A freestanding sheet of ZrW2O8 (P-3m1, no. 164) (1-layer-thick film) was studied in HSE06+D3(BJ), where its calculated smallest direct gap equals 5.061 eV. In the lab, bulk ZrW2O8 (P213) shows an optical gap of 4.0 eV (at an unstated temperature).

The neutral I vacancy (site 1 of 4) in Li2MnI5 (Cm, no. 8) (32-site supercell, all Δμ = 0 relative to the elemental phases) was studied in r2SCAN+rVV10 (remark: doubtful: it includes the strain energy of another functional's geometry), where its formation energy equals 1.0 eV.

Zn incorporated on the Bi sublattice (site 3 of 4) in Bi4Ta2O11 (P-1, no. 2) (substitution level 1/8) was studied in DSH, where its calculated widest gap near the Fermi level equals 2.586 eV, its calculated gap between filled and empty levels equals 1.607 eV, its net spin moment of the cell equals 1 μB and its largest spin moment on one atom equals 0.186 μB.

The (100) facet of LiMgCl2Br (P2_1/m, no. 11) (12.5-Å-thick slab) was studied in rVV10, where its calculated band gap equals 4.4 eV.